Calculated properties

Li5HF4 (#166); HSE06; calculated minimum direct band gap: 7.128 eV
C17H10FN3O2 (#2), under 3 GPa pressure; rVV10; mean atomic volume: 9 Å3/atom; vs lab value: C17H10FN3O2 (P-1) at ambient pressure: volume 10.26 Å³/atom (293 K, diffraction)
MgLu2SiO6 (#148); r2SCAN; second-order elastic constant C33: 324.6 GPa; second-order elastic constant C44: 62.16 GPa; νH: 0.301; longitudinal acoustic velocity (polycrystalline average): 5.731 km/s; aggregate shear-wave velocity VS: 3.056 km/s; Debye temperature from elastic wave velocities: 470.5 K
CuGaSi2O6 (#146), (0001) in-plane biaxial strain of +1%; BLYP; calculated VBM–CBM gap: 0.0 eV
AsFCl2 (#8); r2SCAN+D3(BJ) (remark: doubtful: it relaxed to a cell whose proportions differ from the given one's by over 8%); heat of formation: -1.3 eV/atom
Ag2ZnSiSSe3 (#9); HSE06; mean atomic volume: 24 Å3/atom
BeCdGe2P4 (#82); HSEsol; calculated minimum direct band gap: 1.966 eV
CaOF (#12); HSEsol+SOC; mean atomic volume: 13 Å3/atom
SrSnZnSb2 (#36); optPBE-vdW; R at 589 nm: 56.42 %; 589 nm refractive index: 4.056; extinction coefficient κ (λ = 589 nm): 3.415; 193 nm refractive index: 0.541; extinction coefficient κ (λ = 193 nm): 1.878
Zr3Pd2Cu (Cmmm); vdW-DF3-opt2; electronic density of states near the Fermi level (within about 0.2 eV): 1.089 states/eV per atom
Rb4KH5 (#166); HSE06; mean atomic volume: 26 Å3/atom
Co4Pt3Mn2 (#12), (001) in-plane biaxial strain of -1.2%; HSE06; magnetic moment per atom: 1.9 μB/atom
FeIr6Al (P4/mmm), spins parallel; r2SCAN; electronic density of states near the Fermi level (within about 0.4 eV): 0.831 states/eV per atom; degree of spin polarisation around EF: 8.76 %; largest local magnetic moment (spin contribution): 3.072 Bohr magnetons
RbErS2 (#194), lattice parameters set to CsErS2 values; PBEsol; magnetic moment per atom: 0.7 μB/atom
Y4InS3 (#139); r2SCAN; second-order elastic constant C33: 193.3 GPa; second-order elastic constant C44: 33.93 GPa; νH: 0.243; longitudinal acoustic velocity (polycrystalline average): 5.356 km/s; aggregate shear-wave velocity VS: 3.121 km/s; Debye temperature from elastic wave velocities: 360.0 K
Ba3ZnO4 (#38); DD-r2SCANH; calculated VBM–CBM gap: 3.7 eV
Fe4Pt3Mn (C2/m); r2SCAN; electronic density of states near the Fermi level (within about 0.2 eV): 0.712 states/eV per atom; degree of spin polarisation around EF: -56.72 %; largest local magnetic moment (spin contribution): 3.774 Bohr magnetons
Cd2SeTe (P-4m2), +3% uniaxial strain along [100], other dimensions held; LDA; strain energy Es: 6.282 meV/atom; uniaxial stress σ (positive in tension): 2.164 GPa
RuAuNi4Si6 (#25); PBEsol; bulk modulus: 183 GPa
Zr2NbCo2 (#71); WC; electronic density of states near the Fermi level (within about 0.2 eV): 0.908 states/eV per atom
SrNiSn3 (#107); PBEsol; mean atomic volume: 24 Å3/atom; vs lab value: volume 24.44 Å³/atom (diffraction)
HgS (Pnma); rev-vdW-DF2; orientationally averaged effective hole mass (harmonic average): 0.747 m_0
BaB2O3F2 (#157), lattice parameters set to PbB2O3F2 values; LDA; CBM effective mass: 1.52 m_0
PtPdGe2Si2 (#166); LDA (VWN); electronic density of states near the Fermi level (within about 0.2 eV): 0.368 states/eV per atom
BaTiSe3 (#156); PBEsol; mean atomic volume: 26 Å3/atom
In3Al4P4As3 (#160), under 1.5 GPa pressure; HSE06; calculated minimum direct band gap: 1.693 eV
bunsenite (NiO), (001) biaxial strain, ε∥ = +1.6%, ε⊥ = 0; WC (remark: not the ground state); electronic density of states near the Fermi level (within about 0.2 eV): 0.669 states/eV per atom; Fermi-surface average of vF: 2.918 10⁵ m/s; degree of spin polarisation around EF: -2.42 %; largest local magnetic moment (spin contribution): 1.347 Bohr magnetons; vs lab value: unstrained NiO (Fm-3m): ordered moment 1.8 μB (for Ni, neutron diffraction)
ZrSe2 (#160); rVV10; calculated VBM–CBM gap: 0.0 eV; vs lab value: ZrSe2 (P-3m1): optical gap 1.2 eV (nominal composition, actually Se-deficient, optical measurements)
Zr4GaSnC2 (P-6m2); PBEsol; mean atomic volume: 17 Å3/atom
LiBi4Nb3O14 (#15), +4.5% [001]/[010] shear strain; LAK; calculated VBM–CBM gap: 3.4 eV; vs lab value: unstrained LiBi4Nb3O14 (C2/c): band gap 3.0 eV
HfScAl (#194); LDA; mean atomic volume: 19 Å3/atom
La4Zn2In (#166); PET-MAD-S 1.6 (machine-learned potential); heat of formation: -0.3 eV/atom